HSE06 predicts that Mg₂Sn₆Zn₃ in Cmcm has a calculated bandgap energy of 0.00 eV.

r2SCAN gives CuBe2GaSe4 in I-42m a calculated bandgap energy of 2.00 eV.

HSE06 predicts that C₁₆H₁₀N₂ in P2₁/c has a calculated bandgap energy of 2.69 eV.

HSE06 gives tetragonal O₃W in P4/nmm a calculated bandgap energy of 1.74 eV. Measurements on O3W (phase not stated) find a band gap of 2.8 eV (orthorhombic).

HSE06 gives CsK2Sb in Fm-3m a calculated bandgap energy of 1.77 eV. When it is measured, the band gap is 1.0 eV (cubic, p-type photocathode).

DD-r2SCANH with spin-orbit coupling predicts that GaLaO₃ in Pm-3m has a calculated bandgap energy of 5.51 eV. Experiment gives GaLaO3 (Pnma) a band gap of 4.4 eV.

HSE06 gives Ba2Ta2O7 in Fd-3m a calculated bandgap energy of 2.38 eV.

HSE06 gives perovskite CaCsH₃ in Pm-3m a calculated bandgap energy of 4.30 eV.

HSE06 predicts that BaCsF₃ in R3c has a calculated bandgap energy of 7.71 eV.

HSE06 gives Ba₄Fe₂O₁₁Y₂ in Pmc2₁ a calculated bandgap energy of 2.16 eV.

r2SCAN+U gives K₂Mo₃O₁₀ in C2/c a calculated bandgap energy of 3.82 eV.

HSE06 gives Cu₂MgSnTe₄ in I-42m a calculated bandgap energy of 0.93 eV.

HSE06 gives ordered Sr₀.₇₅Ca₀.₂₅S in Cmmm a calculated bandgap energy of 3.41 eV.

HSE06 with spin-orbit coupling predicts that CaHgSn in P6₃mc has a calculated bandgap energy of 0.00 eV.

HSE06 predicts that CuHfKS₃ in Cmcm has a calculated bandgap energy of 1.64 eV. Measurements on it find an optical gap of 1.7 eV (roughly, at an unstated temperature, by diffuse reflectance, on a powder).

HSE06 gives Br₂Se₂Th in P-1 a calculated bandgap energy of 2.81 eV.

HSE06 gives I₄NaSb in C2/m a calculated bandgap energy of 2.02 eV.

r2SCAN+U gives Fe₂₉InO₄₀ in I-4 a calculated bandgap energy of 0.43 eV.

HSE06 predicts that CaCsN₃O₆ in R3 has a calculated bandgap energy of 4.65 eV.

r2SCAN predicts that CuHf₃O in Cmcm has a calculated bandgap energy of 0.00 eV.

HSE06 predicts that MgSnP2 in I-42d has a calculated bandgap energy of 2.14 eV.

r2SCAN gives Li₇O₆Ta in P1 a calculated bandgap energy of 5.07 eV.

r2SCAN+U predicts that F₆Mn₂Sr in Pnma has a calculated bandgap energy of 4.12 eV.

GW (G0W0@r2SCAN) gives Bi₃O₆Sc in R-3 a calculated bandgap energy of 3.71 eV.